DFT results

Task: estimate the HISS result for AgAuCuNbTe4 (No. 16).
Answer: electron effective mass m* 0.86 m_e

Q: What does LDA give for In2GaAsBi2 (No. 119) (cell parameters taken from In2GaAsSb2)?
A: The density of states within about 0.2 eV of the Fermi energy is 0.046 states/eV per atom.

Q: What does r2SCAN give for LaLuCu2O2Se2 (No. 99)?
A: The electron effective mass m* is 0.26 m_e.

Task: estimate the r2SCAN result for NbPtCu2 (No. 123).
Answer: density 11.95 g/cm³, mean nearest-neighbour (NN) spacing 2.658 Å, a 3.760 Å, lattice parameter c 4.079 Å and mean bond length between the Nb site and its 12 nearest neighbours 2.735 Å

Task: estimate the r2SCAN result for Ag4CuAu3Sb4 (No. 121) (remark: without LO-TO splitting).
Answer: highest Γ-point phonon frequency 155 cm⁻¹

Q: What does PBEsol give for Ti2Rh (No. 139) (uniaxial strain ∥ [001]: -1%)?
A: The average volume per atom is 14.8 Å³/atom.

Task: estimate the TASK result for CaGaH5 (No. 216).
Answer: electron effective mass m* 0.47 m_e

Q: What does r²SCAN+rVV10+SOC give for Pb3ZnSTeSe2 (No. 38) (remark: doubtful: the cell and its end members may not have kept one structure)?
A: The ΔE_mix vs. Amm2 Pb3ZnSTe3 and Amm2 Pb3ZnSSe3 is 30.09 meV/atom.

Task: estimate the AM05 result for Mg3BN3 (No. 123) (P4/mmm starting geometry) (remark: without LO-TO splitting).
Answer: highest Γ-point phonon frequency 1745 cm⁻¹

Task: estimate the SevenNet-0 (machine-learned potential) result for AlSiO3 (No. 162).
Answer: average volume per atom 11.3 Å³/atom

Task: estimate the r²SCAN+rVV10 result for MgGaInSe2Te2 (No. 5).
Answer: enthalpy of formation -0.74 eV/atom

Q: What does PBEsol give for SrLaPt2P2 (No. 164) (remark: without LO-TO splitting)?
A: The highest Γ-point phonon frequency is 303 cm⁻¹.

Task: estimate the LAK result for SrNi2Cu3 (No. 191).
Answer: average volume per atom 15.8 Å³/atom

Task: estimate the PET-OMAD-S (machine-learned potential) result for ScGa2 (No. 63).
Answer: lowest zone-centre optic mode frequency (negative when imaginary) 62.64 cm⁻¹

Q: What does PBEsol give for LaRhH6 (No. 166) (remark: without LO-TO splitting)?
A: The highest Γ-point phonon frequency is 1949 cm⁻¹.

Q: What does PBEsol give for Cs4KNaAt6 (No. 12)?
A: The average volume per atom is 52.5 Å³/atom.

Q: What does LDA give for CaSn2Sb (No. 123) (-3% (001) biaxial strain) (remark: doubtful)?
A: The avg. Fermi velocity vF is 8.154 10⁵ m/s and the strain energy Es is 13.74 meV/atom.

Q: What does LDA give for LiAlS2 (No. 122)?
A: The enthalpy of formation is -1.44 eV/atom.

Q: What does r2SCAN give for Ag2GaBSSe3 (P1) (-1% biaxial strain in the (001) plane)?
A: The lowest zone-centre optic mode frequency (negative when imaginary) is 31.43 cm⁻¹, the average high-frequency dielectric constant is 7.660 and the static refractive index n(0) averaged over directions is 2.768.

Q: What does r2SCAN give for MgPd2Zn (No. 65)?
A: The average volume per atom is 14.7 Å³/atom.

Task: estimate the LC-ωPBE result for SnGe3Se3Te (Pm) (-2.4% biaxial strain in the (001) plane, other dimensions held).
Answer: theoretical energy gap 4.02 eV

Q: What does HSE06 give for MgTaN2 (No. 141)?
A: The density of states within about 0.2 eV of the Fermi energy is 0.165 states/eV per atom.

In the lab, MoTe2 (P63/mmc) at ambient pressure shows a volume of 24.96 Å³/atom (diffraction).
Task: estimate the LDA result for 3R-MoTe2 (No. 160) (under 6 GPa).
Answer: average volume per atom 22.0 Å³/atom

Task: estimate the PBEsol result for Mg2Cd2STe3 (No. 8) (under 1.5 GPa).
Answer: theoretical energy gap 1.27 eV

Q: What does r2SCAN give for NaBZrO4 (No. 82)?
A: The harmonic mean of the directional hole effective masses is 2.980 m_e.

Q: What does PET-OMAD-S (machine-learned potential) give for CdHg3Zn2Se6 (No. 8)?
A: The B0 is 53 GPa.

Task: estimate the Hartree-Fock result for NaCaLuH6 (No. 174).
Answer: theoretical energy gap 11.06 eV

Task: estimate the PBEsol result for NaCu2VSe4 (No. 111) (remark: doubtful).
Answer: average high-frequency dielectric constant 5.747 and static refractive index n(0) averaged over directions 2.397

Task: estimate the r²SCAN+SOC result for HfTa2Al4 (I4/mmm) (remark: doubtful: the average over energy may be far from the value at the Fermi level itself, and can even change the other way).
Answer: density of states within about 0.2 eV of the Fermi energy 0.258 states/eV per atom

Task: estimate the LDA result for Sc2TiZnN (No. 123).
Answer: density of states within about 0.2 eV of the Fermi energy 0.532 states/eV per atom

Task: estimate the PBEsol result for YCr2SiP (No. 107) (remark: not the ground state).
Answer: lowest zone-centre optic mode frequency (negative when imaginary) 162.4 cm⁻¹

Task: estimate the r2SCAN result for AgIn (No. 38).
Answer: a 3.110 Å, b lattice parameter 12.55 Å, lattice parameter c 6.780 Å, density 8.382 g/cm³ and mean nearest-neighbour (NN) spacing 2.782 Å